Ta5TiC6 in Cmmm was studied in WC (remark: doubtful), where its density of states within about 0.4 eV of the Fermi level equals 0.305 states/eV per atom.

Within DFT (PBE), MgSnAl4O8 in C2/m is found to have an electron effective mass of 0.62 m_e.

As measured, NiSi (Pmmn) has a = 3.027 Å (powder XRD, on the paper's own axes). As measured, NiSi (orthorhombic, Pnma) has a density of 5.92 g/cm³ (theoretical density). Within DFT (PBE), NiSi in Pmmn is found to have a lattice constant a of 3.039 Å, a lattice constant b of 3.259 Å, a lattice constant c of 4.726 Å, a density of 6.156 g/cm³ and a mean distance to the nearest neighbour of 2.358 Å.

MgTiO3 in P4mm was studied in DFT (PBEsol) (remark: doubtful), where its electron effective mass equals 0.94 m_e.

Experiment gives CsBr (Pm-3m) a band gap of 7.3 eV. CsCl-type CsBr in Pm-3m was studied in GW (G0W0 from LDA), where its calculated smallest direct gap equals 6.699 eV.

When unstrained HfO2 (monoclinic, P21/c) is measured, the band gap is 5.7 eV. Within HSE06@PBE, HfO2 in P42/nmc (+2.4% [001] uniaxial strain) is found to have a calculated band gap of 6.46 eV.

Pb2ZrHfO6 in Cm (on the lattice of Pb2ZrTiO6) was studied in DFT (PBE), where its lowest optical phonon at the zone centre (negative if imaginary) equals 28.36 cm⁻¹, its mean electronic relative permittivity equals 5.957 and its long-wavelength refractive index (mean over directions) equals 2.441.

Within PET-MAD-S 1.6+D3(BJ) (machine-learned potential), GaAl2P3 in Cc (+1.2% biaxial strain in the (010) plane) is found to have a volume of 20.5 Å³/atom.

In the lab, Si (Fd-3m) shows a longitudinal speed of sound of 9.04 km/s and a transverse speed of sound of 5.5 km/s. In the lab, Si (phase not stated) shows a Debye temperature of 645 K (listed as high-temperature value). Within DFT-LDA, hexagonal diamond Si in P63/mmc is found to have a longitudinal speed of sound in a polycrystal of 8.630 km/s, a transverse speed of sound in a polycrystal of 5.088 km/s and an elastic Debye temperature of 619.1 K.

Within r2SCAN meta-GGA, Ba2SnPbO6 in P4/mmm (remark: doubtful) is found to have a density of states within about 0.2 eV of the Fermi level of 0.023 states/eV per atom.

AlHf2NbO8 in I-4 was studied in TPSS, where its hole mass (harmonic mean over directions) equals 2.116 m_e.

InGa4As4Sb in R3m was studied in DFT (PBEsol), where its volume equals 25.0 Å³/atom.

Experimentally, unstrained Na6MnCl8 (Fm-3m) has a volume of 23.59 Å³/atom (diffraction). Within MACE-MPA-0 (machine-learned potential), Na6MnCl8 in Fm-3m (-3% [110] uniaxial strain) is found to have a volume of 24.0 Å³/atom.

SnSi3CGe3 in Cm (-2.25% (001) biaxial strain, out-of-plane dimension fixed) was studied in HSE06@PBE, where its calculated band gap equals 0.57 eV.

Mo4HgPb in C2/m (at 3 GPa) was studied in DFT (PBEsol), where its longest distance from Hg to its first shell of neighbours equals 3.306 Å and its change in volume equals -1.584 %.

When Nb2O5 (orthorhombic, Pbam) is measured, the band gap is 3.5 eV. Within AM05, Nb2O5 in Pmm2 is found to have a calculated smallest direct gap of 2.111 eV.